CoAl2 (No. 139) by DFT (r2SCAN) => average volume per atom 12.5 Å3/atom
alpha-titanium monoxide (No. 12) by SevenNet-l3i5 (machine-learned potential) => average volume per atom 10.9 Å3/atom [measured: volume 10.80 Å³/atom (diffraction)]